HfIn2O5, (001) film, about 11 Å thick, orientation given in the ordered crystal's axes, with vanadium in place of the outermost indium
functional: PBEsol+SOC
highest spin moment of any atom: 1.750 Bohr magnetons
largest single-atom μ_orb (magnitude): 0.067 Bohr magnetons

F6LiRbRu (11-20) (space group P312), d_slab = 7.9 Å
functional: HSEsol
highest spin moment of any atom: 3.053 Bohr magnetons

BrCl3O8U4, sheet
functional: r2SCAN
highest spin moment of any atom: 0.853 Bohr magnetons
mixing energy relative to isostructural UO2Br and UO2Cl sheets: -1.081 meV atom⁻¹

Na4NiO6Te (space group P-1)
functional: r²SCAN+rVV10
highest spin moment of any atom: 1.664 Bohr magnetons

BrCrSe (space group Pmmn), sheet, N = 2 layers
functional: HSE06
highest spin moment of any atom: 3.143 Bohr magnetons

VPO4F (space group C2/c)
functional: r2SCAN
highest spin moment of any atom: 1.009 Bohr magnetons

AlGa7Se5Te3 (space group P3m1), Br on the Se site (site 2 of 5), site fraction 1/15
functional: DD-r²SCANH
highest spin moment of any atom: 0.074 Bohr magnetons

Cr3GaHfSe8 (space group R3m)
functional: r²SCAN+rVV10
highest spin moment of any atom: 2.995 Bohr magnetons

Mn2S6Ti, sheet
functional: r2SCAN
highest spin moment of any atom: 3.082 Bohr magnetons

LaPuBr6 (space group P-3)
functional: PBEsol+SOC
highest spin moment of any atom: 4.656 Bohr magnetons
largest single-atom μ_orb (magnitude): 3.485 Bohr magnetons

F6Mn2Sr (10-11) (space group P-31m), d_slab = 3.5 Å
functional: HSE06
remark: doubtful: the result may have an error that comes from the set-up or the analysis
highest spin moment of any atom: 4.353 Bohr magnetons

CaO4Pu (11-20) (space group R-3m), d_slab = 3.8 Å
functional: PBEsol+U+SOC
highest spin moment of any atom: 1.966 Bohr magnetons
largest single-atom μ_orb (magnitude): 1.658 Bohr magnetons

CsHgRbTe (space group F-43m), Sb on the Te site, site fraction 1/8
functional: PBEsol
remark: doubtful: differences from other cells or methods may come from unequal k-meshes, smearings or other settings
highest spin moment of any atom: 0.624 Bohr magnetons

antifluorite K2ReBr6 (space group Fm-3m)
functional: HSE06
remark: not the ground state
highest spin moment of any atom: 2.002 Bohr magnetons

Ba2NiO6U (space group Fm-3m)
functional: PBEsol+SOC
highest spin moment of any atom: 1.445 Bohr magnetons
largest single-atom μ_orb (magnitude): 0.193 Bohr magnetons

Cu2GeO4 (space group C2/c)
functional: PBEsol
remark: doubtful: it relaxed to a cell whose proportions differ from the given one's by over 8%
highest spin moment of any atom: 0.553 Bohr magnetons
experiment: Cu2GeO4 (I41/amd): ordered moment 0.89 μB (for Cu, 2 K, neutron powder diffraction)